With SCAN, we obtain for W3Cu intermetallic (P2/m) (with the lattice vectors of W3Ag) a density of states N(E) averaged over approximately E_F ± 0.2 eV of 0.695 states/eV per atom.
Experiment gives GaSb (F-43m) a = 6.1 Å (300 K) and a density of 5.619 g/cm³ (single crystal, 293 K). Calculations on gallium(III) antimonide (GaSb) with PBEsol yield a cell length a of 6.111 Å, a ρ of 5.572 g/cm3, an average nearest-neighbour interatomic distance of 2.646 Å, a shortest bond length from Ga to its first coordination sphere of 2.646 Å and a first-shell Ga bond distance (max.) of 2.646 Å.
With RPBE, we obtain for CsGeI2Br (Fmmm) (remark: doubtful: it includes the strain energy of another functional's geometry) an energy relative to the ordered Pmmm structure of 7.691 meV atom⁻¹.
Calculations on nickel monoaluminide (NiAl) (P213) with WC yield a density of states N(E) averaged over approximately E_F ± 0.2 eV of 0.289 states/eV per atom.
With PET-OMAD-S (machine-learned potential), we obtain for TaNb2C3 (I4/mmm) a Voigt–Reuss–Hill shear modulus of 146.7 GPa, a VRH Young's modulus of 375.9 GPa, a c11 of 467.9 GPa, a c12 of 255.9 GPa, a c13 of 141.2 GPa and a c33 of 571.3 GPa.
Calculations on Ba2HfPbO6 (barium hafnium lead oxide) (P4/mmm) (at 8 gigapascals) with WC yield a computed minimum direct band gap of 1.251 eV.
Calculations on GaAlN2 (R-3m) (on the lattice of ScAlN2) with PBEsol yield a computed minimum direct band gap of 1.954 eV.
Calculations on hafnium germanate (HfGeO4) (I-4m2) (with the lattice vectors of HfSiO4) with GW (G0W0@PBE) yield a computed band-gap energy of 6.12 eV.
With r²SCAN, we obtain for Sn2CSi5 (Cmm2) (at 3 gigapascals) a cell length a of 7.540 Å, a b of 7.679 Å, a cell length c of 5.459 Å, a ρ of 4.096 g/cm3, an average nearest-neighbour interatomic distance of 2.190 Å and a shortest bond length from Sn to its first coordination sphere of 2.272 Å.
Calculations on HfSnO4 (hafnium tin oxide) (Pmma) (-1.5% biaxial strain parallel to (100)) with r²SCAN yield a cell length a of 4.040 Å, a b of 6.360 Å, a cell length c of 9.306 Å, a ρ of 5.017 g/cm3, an average nearest-neighbour interatomic distance of 1.957 Å and a shortest bond length from Sn to its first coordination sphere of 1.907 Å.
With PBE, we obtain for TaMn3Zn4 intermetallic (Cmmm) a computed band-gap energy of 0.00 eV.
With revPBE, we obtain for a two-dimensional structure of ordered GeS0.5Se0.5 (under an in-plane biaxial strain of +2.4%) (remark: doubtful: it relaxed to a cell whose proportions differ from the given one's by over 8%) an IP of 5.09 eV.
Calculations on Mg5ZnO6 (magnesium zinc oxide) (P31m) with rigid-ion Morse (force field) yield an average volume per atom of 12.0 Å³/atom.
Calculations on LiAgSe (P21) with PBEsol yield a cell length a of 4.105 Å, a b of 7.865 Å, a cell length c of 6.751 Å, a ρ of 5.907 g/cm3, an average nearest-neighbour interatomic distance of 2.631 Å and a conventional unit cell angle β of 91.47 degrees.
Calculations on AgRu3Si2 (silver ruthenium silicide) (P6/mmm) with PW91 yield a degree of spin polarisation around E_F of -20.54 % and a largest on-site spin moment of 0.612 μB.
Calculations on ordered GaSb0.75As0.25 (P3m1) with PBE yield an E_f of -0.17 eV/atom.
As measured, Si (Fd-3m) has a highest zone-centre phonon of 520 cm⁻¹ (Raman scattering). Calculations on elemental silicon-III with GFN1-xTB (tight binding) (remark: without LO-TO splitting) yield an ω_max(Γ) of 387 cm-1.
With PBEsol, we obtain for TaN (P63/mmc) (-4.5% biaxial strain in the (0001) plane, other dimensions held) (remark: without LO-TO splitting) an ω_max(Γ) of 683 cm-1.
With MACE-MPA-0 (machine-learned potential), we obtain for HfNb2SnO8 (hafnium niobium tin oxide) (P-4m2) an average volume per atom of 11.8 Å³/atom.
In experiments on unstrained Si3N4 (P63/m), the electronic permittivity is 4. Calculations on beta-trisilicon tetranitride (-1.6% biaxial strain parallel to (0001)) with RPBE yield a mean electronic dielectric constant ε_∞ of 4.200.
With PBEsol, we obtain for TiNbSi4 (titanium niobium silicide) (Amm2) (uniaxial [001] strain of +1.5%) a cell length a of 3.567 Å, a b of 3.513 Å, a cell length c of 13.78 Å, a ρ of 4.868 g/cm3, an average nearest-neighbour interatomic distance of 2.500 Å and a shortest bond length from Ti to its first coordination sphere of 2.565 Å.
With TPSS, we obtain for InBSb2 (R3m) an average volume per atom of 26.4 Å³/atom.
Calculations on CdHg2S3 (Imm2) with PBEsol (remark: without LO-TO splitting) yield an ω_max(Γ) of 286 cm-1.
With PBE, we obtain for BiTaS2Se2 (Cm) (-3% uniaxial strain along [010]) a computed band-gap energy of 0.00 eV.